We ran PET-OMat-S (machine-learned potential) on NiCr2S4 (space group No. 227) and found that its lowest ω_opt(Γ) (< 0 if imaginary) is -79.68 1/cm.
When rhombohedral double perovskite Ba2BiTaO6 is calculated with DFT (PBEsol), the E − E(C2/m) is 0.62 meV atom⁻¹.
When WMoGeSi3 (space group No. 38) ((100) in-plane biaxial strain of +0.5%) is calculated with PET-OMat-S (machine-learned potential), the volume is 14.1 A^3/atom.
We ran r2SCAN meta-GGA on TaVRe2 (space group No. 10) (remark: doubtful: it includes the strain energy of another functional's geometry) and found that its enthalpy of formation is -0.27 eV per atom.
We ran LDA+SOC on scandium monotelluride (space group No. 225) and found that its volume is 23.7 A^3/atom. Measurements on ScTe (P63/mmc) find a volume of 24.71 Å³/atom (293 K, diffraction).
When RhCd2 (space group No. 123) ((001) in-plane biaxial strain of -0.8%) is calculated with DFT (PBEsol), the lattice constant a is 4.480 Å, the cell parameter along the c axis is 3.020 Å, the density is 8.975 g/cm3, the average nearest-neighbor distance is 2.702 Å, the shortest Cd–neighbor distance in the first coordination shell is 2.702 Å and the longest Cd–neighbour distance in the first coordination sphere is 3.168 Å.
When LiSbTe2 (space group No. 164) ([0001] axis strained uniaxially by -1%) is calculated with vdW-DF-cx, the strain energy E_s is 0.440 meV atom⁻¹ and the uniaxial tensile stress (negative in compression) is -0.455 GPa.
We ran DFT (PBE) on KScRu2O6 (space group No. 123) (remark: doubtful: it includes the strain energy of another functional's geometry) and found that its enthalpy of formation is -1.44 eV per atom.
We ran DFT (PBE) on AuSbPBr (space group P3m1) (at 2 GPa) and found that its volume is 22.6 A^3/atom.
When Cu2InScO4 (space group No. 164) is calculated with DFT (PBE), the bulk modulus is 128 GPa.
When anti-CdCl2-type cesium oxide (under 2 GPa) is calculated with HSE06@PBE, the theoretical bandgap is 2.86 eV. Experiment gives Cs2O (R-3m) a band gap of 2.0 eV (n-type).
We ran RPBE on cubic perovskite lead metastannate (remark: doubtful) and found that its hole effective mass m_h* harmonically averaged over directions is 1.671 m_0.
We ran DFT (PBEsol) on CdZnO2 (space group No. 26) ((010) in-plane biaxial strain of +0.75%) and found that its strain energy E_s is 0.509 meV atom⁻¹ and its mean in-plane stress σ_∥ (positive = tensile) is 0.880 GPa.
We ran MACE-MPA-0 (machine-learned potential) on TaNb3N4 (space group P3m1) (remark: without LO-TO splitting) and found that its highest optical phonon frequency at Γ is 521 1/cm.
When In2PI (space group No. 187) (under 1 GPa) is calculated with rev-vdW-DF2, the lattice constant a is 4.165 Å, the cell parameter along the c axis is 18.85 Å, the density is 4.544 g/cm3, the average nearest-neighbor distance is 2.803 Å, the shortest I–neighbor distance in the first coordination shell is 3.119 Å and the longest I–neighbour distance in the first coordination sphere is 3.119 Å.
When Au2PbCO (space group No. 38) is calculated with MACE-MPA-0 (machine-learned potential) (remark: doubtful: it relaxed to a cell whose proportions differ from the given one's by over 8%), the volume is 18.8 A^3/atom.